Calculated properties

crystal, symmetry, system, method, average volume per atom [Å³ per atom], measured
rubidium iron oxide (Rb2FeO3), No. 12, -, r2SCAN+U, 20.5, -
potassium gallium fluoride (K2GaF5), No. 123, -, r2SCAN+rVV10, 16.4, -
Ca3ZnCr8O16, P-4m2, -, r2SCAN+U, 11.4, -
Co2O6SbTl, No. 148, no spin, r2SCAN+rVV10, 14.5, -
B7F3O9, No. 5, -, DFT-PBE, 27.6, -
Mo3S4, R-3, -, r2SCAN+rVV10, 19.0, volume 18.99 Å³/atom (diffraction)
intermetallic Rb2Pt, No. 225, -, r2SCAN+rVV10, 39.0, -
palladium bromide (PdBr2), No. 12, -, r2SCAN+rVV10, 26.8, PdBr2 (C2/c): volume 27.39 Å³/atom (diffraction)
technetium bromide (TcBr3), No. 148, -, r2SCAN+rVV10, 26.5, "TcBr3 (Pmmn): volume 26.39 Å³/atom (149 K, diffraction)"
CrDyO4 zircon, -, -, r2SCAN+U, 13.1, volume 13.34 Å³/atom (diffraction)
rubidium magnesium phosphide (RbMgP), No. 194, -, r2SCAN+rVV10, 29.4, -
lutetium cadmium niobium oxide (LuCd2NbO6), No. 146, -, r2SCANh, 12.8, -
tantalum vanadium boride (TaV2B6), No. 191, -, DFT-PBE, 8.3, -
Lu2PtSn, Fm-3m, -, DFT-PBE, 22.8, -
BHZr, No. 166, -, DFT-PBE, 9.7, -
lanthanum oxide (La2O3), No. 62, -, DFT (r2SCAN), 15.8, La2O3 (Ia-3): volume 18.62 Å³/atom (diffraction)